First-principles data

According to HSE06, MgTe (space group Fm-3m) has a formation energy from the elements of -1.0 eV/atom. In experiments on MgTe (wurtzite (B4), P63mc), the formation enthalpy is -208 kJ/mol (298 K). At the AFQMC on cohesion (against r2SCAN+rVV10) level, Mg3PN (space group Pm-3m) shows an AFQMC correction to E_coh of -0.15 eV/atom. At the r2SCAN level, CoCs4IO2 (space group Cmmm) shows a theoretical VBM–CBM gap of 0.5 eV. At the r2SCAN level, Nb4Rh5As5 (space group I-4) shows a calculated density of 8.10 g/cm3, an E_hull (compound itself excluded from the hull) of 17 meV/atom and a cohesive energy (E_coh) of 5.45 eV/atom. According to r2SCAN, AlFeH6Li (space group F-43m) has a calculated density of 2.91 g/cm3, an E_hull (compound itself excluded from the hull) of 45 meV/atom and a cohesive energy (E_coh) of 2.84 eV/atom. According to r2SCAN, LuRu2Si2 (space group I4/mmm) has a calculated density of 8.93 g/cm3, an E_hull (compound itself excluded from the hull) of -110 meV/atom, a cohesive energy (E_coh) of 6.18 eV/atom and an electronic DOS g(E_F) of 0.43 per eV per atom. According to PBE, CuRh2 (space group P-3m1) has a total magnetic moment per atom of 0.0 Bohr magnetons per atom. At the r2SCAN level, Cu2S4TlV (space group P-42m) shows a formation energy from the elements of -0.7 eV/atom. According to r2SCAN, ClF2Na (space group C2/m) has a theoretical VBM–CBM gap of 3.1 eV. At the r2SCAN level, tetragonal CrF3Rb perovskite shows a theoretical VBM–CBM gap of 1.6 eV. According to r2SCAN, AgAlLu (space group P-62m) has a modulus of elasticity in shear of 41 GPa and an E of 106 GPa. At the r2SCAN+U level, inverse spinel CoFe2O4 (space group Imma) shows a formation energy from the elements of -1.6 eV/atom. When CoFe2O4 (Fd-3m) is measured, the formation enthalpy is -1087.8 kJ/mol. According to r2SCAN+U, MnO3Zn (space group R3c) has a formation energy from the elements of -1.7 eV/atom. According to DD-r2SCANH with spin-orbit coupling, Pb2MgWO6 (space group Fm-3m) has a theoretical VBM–CBM gap of 3.8 eV. At the r2SCAN+U level, CrCuF6Rb (space group C2) shows a highest magnetic moment on any atom of 2.38 μ_B, a saturation magnetisation μ_0M_s of 0.00 T and a magnetic energy difference ΔE = E_other − E_FM (lowest-energy other order) of -13 meV per magnetic atom. According to r2SCAN+U, F4LiV (space group P21/c) has an average volume per atom of 11 Å³/atom. At the vdW-DF3-opt2 level, LaLiO (space group P4/nmm) shows a theoretical VBM–CBM gap of 0.0 eV. According to r2SCAN, Ag3Cs2F12Hf (space group R-3m) has a formation energy from the elements of -2.5 eV/atom. According to r2SCAN+U, FeKO8Sn3 (space group Cm) has a highest magnetic moment on any atom of 4.00 μ_B, a saturation magnetisation μ_0M_s of 0.00 T and a magnetic energy difference ΔE = E_other − E_FM (lowest-energy other order) of -12 meV per magnetic atom. According to r2SCAN+U, BaErFe4O7 (space group C2) has a calculated density of 6.00 g/cm3 and an E_hull (compound itself excluded from the hull) of 42 meV/atom. According to HSE06, Rb2LiLuF6 (space group P63mc) has a theoretical VBM–CBM gap of 8.6 eV. According to r2SCAN, Ga5PdU (space group P4/mmm) has a highest magnetic moment on any atom of 2.19 μ_B, a saturation magnetisation μ_0M_s of 0.00 T, a magnitude of the spin polarization at the Fermi level of 0.0 % and a magnetic energy difference ΔE = E_other − E_FM (lowest-energy other order) of -84 meV per magnetic atom. As measured, it has an ordered moment of 0.33 μB (single crystal, for U, neutron diffraction). According to r2SCAN+U, Cs2V3O8 (space group P4bm) (remark: the magnetic order is undecided) has a highest magnetic moment on any atom of 0.66 μ_B, a saturation magnetisation μ_0M_s of 0.05 T and a magnetic energy difference ΔE = E_other − E_FM (lowest-energy other order) of 0.0 meV per magnetic atom. At the r2SCANh level, Cl3CrRb (space group Cmcm) shows a total magnetic moment per atom of 0.0 Bohr magnetons per atom. At the the learned potential PET-OMATPES, at its own relaxed structure and not DFT's level, Th2USb2As3 (space group P4/nmm) shows a mean atomic volume of the MLFF-optimized structure of 26.67 Å³/atom, a formation energy ΔE_f with structures relaxed and evaluated by a machine-learned interatomic potential of -1.164 eV/atom and a ΔE_MLIP vs. competing phases (all phases MLIP-relaxed) of 8 meV/atom. At the r2SCAN level, AlPt2SiU (space group P4/nmm) shows a theoretical VBM–CBM gap of 0.0 eV. According to the RPA on formation and cohesion (on PBE's orbitals), B2 TiOs (space group Pm-3m) has a formation energy E_f at the RPA level of -0.71 eV/atom and an E_coh (RPA) of 7.03 eV/atom. At the r2SCAN+rVV10 level, Br3CuIn2 (space group Cmcm) shows a calculated density of 5.09 g/cm3, an E_hull (compound itself excluded from the hull) of 136 meV/atom and a cohesive energy (E_coh) of 2.89 eV/atom. According to PBE, BaFe2O4 (space group Ama2) has a theoretical smallest direct gap of 1.70 eV. According to r2SCAN, B2MoTi (space group Amm2) has a calculated density of 6.70 g/cm3, an E_hull (compound itself excluded from the hull) of -26 meV/atom, a cohesive energy (E_coh) of 6.54 eV/atom and an electronic DOS g(E_F) of 0.17 per eV per atom. According to r2SCAN+rVV10, Li2SnSrTe4 (space group I-42m) has a formation energy from the elements of -1.0 eV/atom. At the r2SCAN0 level, CsRbTeF6 (space group P3) shows a theoretical VBM–CBM gap of 7.5 eV.